FeB-type YNi(001) slab, 8.1 Å film / DFT (r2SCAN) / N(E) within ~0.2 eV of EF 0.661 states/eV per atom
LiLaTi2O6 (space group Pmm2) / DFT-LDA / calculated largest gap near EF 2.076 eV / calculated HOMO-LUMO energy gap ΔEHL 2.076 eV
WTeMo2O12 (space group Imm2) / DFT-LDA / D_calc 5.367 g/cm^3 / mean nearest-neighbour distance 1.852 Å / unit-cell edge length a 7.519 Å / cell parameter along the b axis 7.523 Å / lattice parameter c 7.607 Å / mean bond length at the W site for 5-fold coordination 1.864 Å
ordered In0.4Al0.6As (space group Imm2) / PBE+D3 / hole conductivity effective mass (directional harmonic mean) 0.367 m_0
rhombohedral Bi (space group R-3m), (11-20) surface, 13.7 Å film / DFT (PBEsol) / N(E) within ~0.2 eV of EF 0.323 states/eV per atom
ordered LiTa0.5Nb0.5O3(11-20) slab (space group R-3), 10.4 Å film / WC (remark: doubtful: it includes the strain energy of another functional's geometry) / surface energy 1.19 J m-2
Ga2AlAs2Sb (space group Imm2), neutral Ga vacancy (next to 4 As), 30-atom cell / PBEsol+D3(BJ) (remark: doubtful) / M_tot per cell 0.000 μB / largest single-site spin moment (m_max) 0.000 μB
Zr2NbC2N (space group P-3m1) / DFT (PBEsol) / unit-cell edge length a 3.230 Å / lattice parameter c 7.857 Å / D_calc 7.331 g/cm^3 / mean nearest-neighbour distance 2.269 Å / shortest interatomic contact 2.254 Å
W6C5 (space group C2/m), (110) surface, 13.1 Å film / DFT (PBE) / vacuum work function 4.33 eV
MgCd2Zn3O6 (space group P31m) / r2SCAN+D3(BJ)-ATM / polycrystalline longitudinal sound velocity 5.470 km s⁻¹ / vt (polycrystal) 2.333 km s⁻¹ / Debye temperature from elastic wave velocities 333.3 K
rorisite (CaFCl) (space group P4/nmm), neutral v(Ca), 48-atom cell / hybrid DFT (HSE06) / calculated largest gap near EF 7.002 eV / calculated HOMO-LUMO energy gap ΔEHL 0.117 eV / M_tot per cell 2 μB / largest single-site spin moment (m_max) 0.281 μB
ordered Al0.125In0.375Ga0.5Sb (space group Cm) / MACE-MPA-0 (machine-learned potential) / formation energy -0.14 eV/atom
CoPdGe(100) slab (space group P4/nmm), 8.9 Å film / DFT-LDA / vacuum work function 4.97 eV
TiNbCoRu (space group Imma) / DFT (PBE) (remark: doubtful: it includes the strain energy of another functional's geometry) / formation energy -0.31 eV/atom
β-Sn3N4(0001) slab, 5.2 Å film / DFT (PBEsol) / ionization potential 5.67 eV [observed: Sn3N4 (Fd-3m): ionisation energy 5.9 eV (film)]
HfPtSi (space group Pnma), Co substituting for Pt, 1 in 8 / BLYP (remark: doubtful: it includes the strain energy of another functional's geometry) / energy of substitution 0.76 eV
ordered Al0.5Ga0.5N (space group P3m1) / PBE0@PBE / calculated smallest direct gap 4.772 eV
BaSrTiSnO6 (space group I-4) / rigid-ion Morse (force field) (remark: doubtful) / atomic volume 13.1 Å3/atom
YSc3AlN5 (space group R3m), O(N) (site 1 of 5), 1 in 15 / r2SCAN+D3(BJ) (remark: doubtful) / energy of substitution -3.06 eV
metacinnabar (HgS), (110) slab, 10.4 Å film / PET-MAD-S 1.6 (machine-learned potential) / surface energy 0.25 J m-2
La2Hf2O7 pyrochlore / DFT (PBE) / CBM effective mass 2.42 m_0
ilmenite-type ZnTiO3(0001) slab, 9.2 Å film / HSEsol / calculated smallest direct gap 4.955 eV [observed: bulk ZnTiO3 (R-3): band gap 3.1 eV]
ordered Sc0.4In0.4Al0.2N (space group Imm2) / DFT (PBE) / unit-cell edge length a 3.192 Å / cell parameter along the b axis 4.556 Å / lattice parameter c 15.95 Å
ScIn3Ga2Al2O12 (space group R3) / DFT (PBE) / CBM effective mass 0.27 m_0